DFT results

PBEsol gives a neutral lithium-on-mercury antisite (LiHg) (14-fold site) in Li4MgHg2Ge (space group R3m, #160) (32-atom cell, from the pure elements) a ΔE_f of 0.39 eV.

PET-OMat-S (machine-learned potential) gives the neutral copper vacancy (VCu) (13-fold site) in MgCu (space group P4mm, #99) (24-atom cell, Cu-rich) a ΔE_f of 0.81 eV.

revPBE predicts that the (001) face of face-centered cubic cobalt (3.5 Å film) (remark: doubtful: it includes the strain energy of another functional's geometry) has a surface energy of 2.68 J m⁻². In experiments on Co (Fm-3m), the mean surface energy is 2.282 J/m² (high temperature, near melting point).

EAM (force field) gives the (100) face of W5Mo2 (space group Fmmm, #69) (4.7 Å film) a surface energy of 2.84 J m⁻².

PET-OMAD-S (machine-learned potential) gives Ga2AlP2As (space group P3m1) a lowest zone-center optical phonon frequency (negative if imaginary) of 62.89 cm-1.

LDA gives an aluminum substitutional on germanium (AlGe) (site 1 of 3) in ordered Sn0.5Ge1.5SiN4 (space group Pm, #6) (16.7% Al) (remark: doubtful) a total spin moment per cell of 0.249 Bohr magnetons and a largest on-site spin moment of 0.042 Bohr magnetons.

PBEsol predicts that a neutral arsenic self-interstitial (As_i) in ordered Ga0.5Al0.5P0.75As0.25 (space group Pm, #6) (32-atom cell) has a maximum host-atom displacement Δr_max of 0.874 Å.

revPBE gives the neutral zinc vacancy (VZn) (site 4 of 7) in ordered Mg0.125Zn0.875O (space group P3m1, #156) (48-atom cell) (remark: doubtful: the moment doesn't fit the electron count, so bands are partly filled on this k-mesh) a total spin moment per cell of 1.751 Bohr magnetons and a largest on-site spin moment of 0.378 Bohr magnetons.

PW91 predicts that Hf2CN (space group R-3m, #166) has a density of states within about 0.4 eV of the Fermi energy of 0.230 states/eV per atom.

r2SCAN gives Zn3Al2N4 (space group C2/c) a theoretical density of 4.088 g/cm3, a mean nearest-neighbor separation of 1.867 Å, a unit-cell parameter a of 14.06 Å, a lattice parameter b of 6.417 Å, a lattice constant c of 5.606 Å and an angle between the a and c axes of the conventional cell of 100.5 °.

HSE06@PBE gives the (110) surface of chalcopyrite AgGaSe2 (space group I-42d) (6.4 Å film) a calculated minimum direct band gap of 2.422 eV. When bulk AgGaSe2 (I-42d) is measured, the band gap is 1.76 eV (single crystal, 295 K, optical absorption edge).

PBEsol gives CoWP (space group Pnma) an atomic volume of 11.9 Å^3/atom.

LDA gives the (100) face of titanium dioxide-B (5.8 Å film) a mean nearest-neighbor separation of 1.825 Å, a geometric slab thickness excluding atomic radii of 4.054 Å and a minimum distance between any two atoms of 1.773 Å.

PBEsol gives ordered Sn0.25Ge0.5Si0.25O2 (space group Pm, #6) a Debye temperature derived from elastic moduli of 720.4 K.

PBEsol gives the (110) face of YSc4N5 (space group I4/mmm, #139) (4.6 Å film) a surface energy of 1.18 J m⁻².

PBE gives a slab cut parallel to the (110) plane of cadmium oxide (about 14 Å thick, with Mg for the outermost Cd) an ionization potential of 5.08 eV.

HSE06@PBE predicts that the (001) surface of Pb2SeTe (space group P-1) (7.3 Å film) has a calculated band gap of 0.67 eV. Experiment gives bulk PbSe0.5Te0.5 (alloy, Fm-3m) a band gap of 0.3 eV (300 K, optical gap).

rev-vdW-DF2 predicts that the neutral nitrogen vacancy (VN) (site 1 of 2) in boron nitride (space group P-6m2, #187) (48-atom cell) (remark: doubtful: the moment doesn't fit the electron count, so bands are partly filled on this k-mesh) has a total spin moment per cell of 0.854 Bohr magnetons and a largest on-site spin moment of 0.081 Bohr magnetons.

PBEsol predicts that the (11-20) face of PbCdTe2 (space group R-3m, #166) (4.4 Å film) has a mean nearest-neighbor separation of 2.824 Å, a geometric slab thickness excluding atomic radii of 2.451 Å and a minimum distance between any two atoms of 2.776 Å.

PBEsol gives a thallium substitutional on tin (TlSn) in ordered Sn0.125Ge0.625Si0.25 (space group P3m1, #156) (1 in 4) (remark: doubtful: it includes the strain energy of another functional's geometry) a substitution energy E_sub of 0.69 eV.

LDA predicts that a mercury substitutional on indium (HgIn) (site 3 of 4) in ordered InSe0.75S0.25 (space group P3m1, #156) (1 in 16) (remark: doubtful: it includes the strain energy of another functional's geometry) has a substitution energy E_sub of 1.03 eV.

MACE-MPA-0 (machine-learned potential) gives a neutral arsenic-on-aluminum antisite (AsAl) in Ga5AlAs6 (space group R3, #146) (48-atom cell, from the pure elements) a ΔE_f of 1.77 eV.

MACE-MPA-0 (machine-learned potential) predicts that IrRh2Al3 (space group P-3m1, #164) has a G_VRH of 105.3 GPa, a VRH Young's modulus of 272.4 GPa, an ω_max(Γ) of the simulation cell of 306.0 cm-1, a mixing enthalpy with respect to Pm-3m IrAl and Pm-3m RhAl of -1.798 meV per atom, a VRH Poisson's ratio of 0.293 and a polycrystalline longitudinal sound velocity of 6.071 km s⁻¹.

LDA gives the (11-20) face of ordered CdS0.2Te0.8 (space group R3m, #160) (6.7 Å film) a mean nearest-neighbor separation of 2.658 Å, a geometric slab thickness excluding atomic radii of 4.995 Å and a minimum distance between any two atoms of 2.438 Å.

r2SCAN predicts that fcc copper has a density of states within about 0.4 eV of the Fermi energy of 0.304 states/eV per atom, a G_VRH of 57.26 GPa, a VRH Young's modulus of 153.8 GPa, a second-order elastic constant C11 of 200.2 GPa, a second-order elastic constant C12 of 144.5 GPa and a second-order elastic constant C44 of 92.44 GPa. Measurements on it find a shear modulus of 48 GPa (bulk), a Young's modulus of 123 GPa (approximate value), a C11 of 168 GPa (fcc, single crystal, 298 K), a C12 of 121.4 GPa (cubic, single crystal, 298 K) and a C44 of 75 GPa (single crystal, 300 K).

LDA predicts that the (100) face of gold (space group I4/mmm, #139) (11.9 Å film) has a calculated band gap of 0.00 eV. Experiment gives bulk Au (Fm-3m) a band gap of 0 eV (a metal, no gap).

HSE06 predicts that a 2D sheet of ScInSe3 (space group P3m1, #156) (1 layer) (remark: doubtful) has an EA of 3.64 eV.

PBEsol predicts that hexagonal close-packed palladium has a density of states within about 0.2 eV of the Fermi energy of 2.314 states/eV per atom and an avg. Fermi velocity v_F of 2.323 10⁵ m/s.

r2SCAN+D3(BJ) predicts that ZrSn2S3Se3 (space group Cm, #8) has an atomic volume of 24.8 Å^3/atom.

MACE-MPA-0 (machine-learned potential) gives the (11-20) face of ordered In0.5Ga0.5As (space group P3m1, #156) (8.4 Å film) a surface energy of 0.41 J m⁻².

PBEsol gives the (110) surface of Rh (space group Fm-3m) (10.7 Å film) a density of states within about 0.2 eV of the Fermi energy of 1.570 states/eV per atom.

r2SCAN+D3(BJ)+SOC predicts that a sheet of Hf2S3Se (space group Cm) (1 layer) has a calculated band gap of 1.22 eV.